{"compound": "gallium(II) sulfide (GaS)", "space_group": "No. 166", "method": "SevenNet-0+D3(BJ) (machine-learned potential)", "V/N [Å³/atom]": 21.7, "observed": "GaS (P63/mmc): volume = 21.57 Å³/atom (diffraction)"}
{"compound": "manganese metal (Mn)", "space_group": "No. 225", "system": "at 2 GPa", "method": "PET-OMAD-S (machine-learned potential)", "V/N [Å³/atom]": 10.3, "observed": "Mn (I-43m) at ambient pressure: volume = 12.21 Å³/atom (298 K, diffraction)"}
{"compound": "Hf2SSe3", "space_group": "P3m1", "method": "PBE0", "computed E_gap [eV]": 1.64, "observed": "Hf2SSe3 (alloy, P-3m1): band gap = 1.35 eV (300 K, optical absorption edge)"}
{"compound": "HfZrS₂Se₂", "space_group": "No. 164", "system": "+3% uniaxial strain along [1-100]", "method": "MACE-MPA-0+D3(BJ) (machine-learned potential)", "lowest zone-centre optic mode frequency (negative when imaginary) [1/cm]": 21.60}
{"compound": "yttrium niobate (YNbO₄)", "space_group": "No. 65", "method": "DFT (PBE)", "speed of sound (shear waves, polycrystal) [km s⁻¹]": 3.880, "Debye temperature ΘD from the average sound velocity [K]": 542.5}
{"compound": "Pb₃GeSn₂", "space_group": "No. 44", "method": "MACE-MPA-0 (machine-learned potential)", "incompressibility [GPa]": 28}
{"compound": "Sn₂Si₃C₄Ge", "space_group": "No. 156", "system": "-2.25% biaxial strain in the (0001) plane, other dimensions held", "method": "rev-vdW-DF2", "N(E) within ~0.2 eV of EF [states/eV per atom]": 0.145, "elastic strain energy [meV per atom]": 17.33, "average of the two in-plane principal stresses (tension taken as positive) [GPa]": -8.770}
{"compound": "CoCu₂Ti", "space_group": "No. 99", "method": "DFT (PBEsol)", "theoretical density [g/cm3]": 8.021, "average nearest-neighbor distance [Å]": 2.448, "a [Å]": 3.037, "cell length c [Å]": 5.250, "average Ti-site bond length (14 nearest neighbors) [Å]": 2.692}
{"compound": "wurtzite InAs", "space_group": "P63mc", "system": "+1.2% biaxial strain in the (11-20) plane", "method": "SevenNet-l3i5 (machine-learned potential)", "remark": "without LO-TO splitting", "highest-frequency Γ mode without LO–TO splitting [1/cm]": 201, "observed": "InAs (P63mc): highest zone-centre phonon = 217.2 cm⁻¹ (nanostructure, 78 K, Raman scattering)"}
{"compound": "InAl₃O₆", "space_group": "No. 8", "method": "DFT (PBE)", "theoretical density [g/cm3]": 4.527, "average nearest-neighbor distance [Å]": 1.854, "a [Å]": 12.13, "unit cell dimension b [Å]": 3.029, "cell length c [Å]": 6.037, "interaxial angle β in the conventional cell [degrees]": 105.1}
{"compound": "W₂MoS₃Se₃", "system": "nanosheet", "method": "PBE0@PBE", "computed E_gap [eV]": 2.89}
{"compound": "PbFCl-type BaFBr", "method": "HSE06@PBE", "computed smallest valence-to-conduction band gap at the same k-point [eV]": 6.044, "observed": "band gap = 8.3 eV (excitation spectrum threshold)"}
{"compound": "MnPtGa", "space_group": "No. 216", "method": "DFT (PBEsol)", "remark": "not the ground state", "computed E_gap [eV]": 0.00}
{"compound": "zinc metastannate (ZnSnO₃)", "space_group": "No. 155", "method": "r2SCAN meta-GGA", "lowest zone-centre optic mode frequency (negative when imaginary) [1/cm]": 96.11}
{"compound": "magnesium selenate (MgSeO₄)", "space_group": "No. 63", "method": "CHGNet 0.3.0 (machine-learned potential)", "lowest zone-centre optic mode frequency (negative when imaginary) [1/cm]": 97.65}
{"compound": "CdZnSeTe", "space_group": "R3m", "method": "DFT (PBEsol)", "ΔHf [eV per atom]": -0.49}